hexagonal-diamond Ge [P6₃/mmc], (0001) in-plane biaxial strain of -1.2% / DFT (PBEsol) / average volume per atom: 22.5 A^3/atom [observed: unstrained Ge (Fd-3m): volume 22.64 Å³/atom (298 K, diffraction)]
Cu2Sb-type Fe₂As / PET-OMat-S (machine-learned potential) / average volume per atom: 13.4 A^3/atom [observed: volume 13.10 Å³/atom (diffraction)]
ordered In₀.₅Ga₀.₂₅Al₀.₂₅Sb [P3m1] / DFT (PBE) / average volume per atom: 33.2 A^3/atom
SiC [Pmm2], +4.5% biaxial strain in the (100) plane / SevenNet-0 (machine-learned potential) (remark: doubtful: it relaxed to a cell whose proportions differ from the given one's by over 8%) / average volume per atom: 11.2 A^3/atom [observed: unstrained SiC (24-layer polytype, R3m): volume 10.37 Å³/atom (diffraction)]
B11 TiAg [P4/nmm], -0.75% uniaxial strain along [100] / TPSS / average volume per atom: 16.9 A^3/atom [observed: unstrained TiAg (P4/mmm): volume 17.17 Å³/atom (diffraction)]
rutile-type IrO₂, P = 2 GPa / DFT (PBEsol) / average volume per atom: 10.5 A^3/atom [observed: IrO2 (P42/mnm) at ambient pressure: volume 10.68 Å³/atom (diffraction)]
Pb2TiSnO6 [I4/m], at 8 GPa / SevenNet-0 (machine-learned potential) / average volume per atom: 12.6 A^3/atom
Pb₂ScNbO₆ [P4/mmm] / DFT (PBE) / average volume per atom: 13.7 A^3/atom
YLuO₃ [P3̄m1], (0001) in-plane biaxial strain of +0.5% / PET-MAD-S 1.6 (machine-learned potential) / average volume per atom: 13.2 A^3/atom
Ca₃PtCrO₆ [C2/c] / PBE+U / average volume per atom: 12.8 A^3/atom
Fe₂CoNi [Cm], P = 5 GPa / EAM (force field) / average volume per atom: 11.0 A^3/atom
TaNb₂C₃ [P3̄m1], (0001) in-plane biaxial strain of -0.8% / MACE-MPA-0 (machine-learned potential) / average volume per atom: 11.3 A^3/atom
Ba₂CuO₂Cl [R3̄m], (0001) in-plane biaxial strain of -1% / DFT (PBEsol) / average volume per atom: 24.0 A^3/atom [observed: unstrained Ba2CuO2Cl (R-3m): volume 24.99 Å³/atom (diffraction)]
CoPtPdNi [Cmmm], uniaxial strain ∥ [001]: +1.5% / EAM (force field) / average volume per atom: 12.9 A^3/atom
Ca3Mg [Fm-3m] / PET-OMat-S (machine-learned potential) / average volume per atom: 35.6 A^3/atom
VAsBr [Cmmm], P = 4 GPa / MACE-MPA-0 (machine-learned potential) / average volume per atom: 21.3 A^3/atom
LaScH₆ [R3̄m] / DFT (PBE) / average volume per atom: 8.8 A^3/atom
Si₆C₅Ge [P3m1] / rVV10 / average volume per atom: 12.8 A^3/atom
Ga₂AlN₃ [P3m1], (0001) in-plane biaxial strain of +1.5% / DFT (PBE) / average volume per atom: 11.6 A^3/atom
Cd3SeTe2 [P3m1], -1.2% uniaxial strain along [0001] / bond-order (force field) / average volume per atom: 31.6 A^3/atom
beta1-NiZn [P4/mmm], uniaxial strain ∥ [100]: -1.5% / DFT (PBEsol) / average volume per atom: 11.5 A^3/atom [observed: unstrained NiZn (P4/mmm): volume 12.19 Å³/atom (diffraction)]
orthorhombic HgO / PBE+D3(BJ) / average volume per atom: 16.9 A^3/atom [observed: volume 16.07 Å³/atom (diffraction)]
ordered Sn₀.₅Ge₀.₅S₁.₅Se₀.₅ [Ima2], (001) in-plane biaxial strain of -1.5% / DFT (PBEsol) / average volume per atom: 21.6 A^3/atom
BaCu₃O₄ [Cmmm] / PET-OMat-S (machine-learned potential) / average volume per atom: 15.5 A^3/atom [observed: volume 14.97 Å³/atom (diffraction)]
BaLuMn2O6 [Cmmm] / PBE+U / average volume per atom: 11.8 A^3/atom
Ga6AsSb5 [Cm] / DFT (PBEsol) / average volume per atom: 27.5 A^3/atom
TaMoCN [Pmm2] / DFT (PBE) / average volume per atom: 10.7 A^3/atom
rock-salt VC / DFT (PBEsol) / average volume per atom: 8.8 A^3/atom [observed: volume 9.14 Å³/atom (diffraction)]
B2NP [P-6m2], at 4 GPa / DFT-LDA / average volume per atom: 11.4 A^3/atom
WTiS₂Te₂ [P6̄m2] / PBE+D3(BJ) / average volume per atom: 20.6 A^3/atom
SrZrC₂I₂ [Cm], (001) in-plane biaxial strain of +0.8% / DFT-LDA / average volume per atom: 23.4 A^3/atom
Ba₂SrTi₃O₉ [Cmmm], uniaxial strain ∥ [100]: +0.8% / DFT (PBEsol) / average volume per atom: 12.4 A^3/atom